Calculated properties

BaCdH2O2F2 (space group Pm) by mTASK => calculated E_g 5.9 eV
Rb2La2SSe3 (space group P3m1), cell parameters taken from Cs2La2SSe3 by DFT-PBEsol => wavenumber of the lowest-lying optical phonon at the Brillouin zone centre (negative if imaginary) 26.10 1/cm, direction-averaged optical dielectric constant 5.094, zero-frequency electronic refractive index (directional average) 2.257, n_e − n_o -0.285
Nb5Mo3 (space group P4/mmm) by DFT-PBEsol => density of electronic states g(E) within roughly 0.2 eV on either side of the Fermi level 0.730 states/eV per atom, modulus of rigidity (Hill average) 69.32 GPa, Young's modulus (Voigt–Reuss–Hill average) 187.9 GPa, single-crystal elastic constant C11 377.2 GPa, single-crystal elastic constant C12 136.0 GPa, single-crystal elastic constant C13 142.8 GPa
SrCdSn2O6 (space group R3) by PET-OMAD-S (machine-learned potential) => polycrystalline shear wave velocity 2.614 km/s, Debye temperature from elastic constants 364.4 K
AgSe (space group C2/m) by DFT-PBEsol => volume per atom 21 Å³ per atom
Mg2Si2PSbAs2 (space group C2), -1.5% biaxial strain in the (001) plane by DFT-r2SCAN => maximum first-shell P–neighbour separation r_max 2.528 angstrom, strain component in the direction normal to (001) 1.170 %
Mg3CdTeS3 (space group R3m), -1% strain applied along the [11-20] axis by MS2 => calculated minimum direct band gap 2.049 eV
AlPSSe3 (space group P1) by DFT-r2SCAN => CBM effective mass 0.70 m_e
HfTiGe (space group I4/mmm) by DFT-r2SCAN => wavenumber of the lowest-lying optical phonon at the Brillouin zone centre (negative if imaginary) 95.44 1/cm
VGe (space group P2_13), cell parameters taken from RuGe by DFT-r2SCAN (remark: without LO-TO splitting) => ω_max(Γ) 331 1/cm
RbSrTlCl6 (space group P312) by DFT-r2SCAN => wavenumber of the lowest-lying optical phonon at the Brillouin zone centre (negative if imaginary) 14.01 1/cm, direction-averaged optical dielectric constant 2.600, zero-frequency electronic refractive index (directional average) 1.613, n_e − n_o -0.075
3R-NbS2 (space group R3m) by PBEsol+DMFT => calculated E_g 0.0 eV [experimental value: NbS2 (P63/mmc): band gap = 0 eV (a metal, no gap)]